Crystal, Space group, Functional, Result, measured
Bi1 K2 Tl2, #64, PBE, net magnetization 0.00 μB per atom, -
NiMn2O4, Fdd2, r²SCAN+U+rVV10, volume per atom 10.6 A^3/atom, NiMn2O4 (Fd-3m): volume 10.77 Å³/atom (diffraction)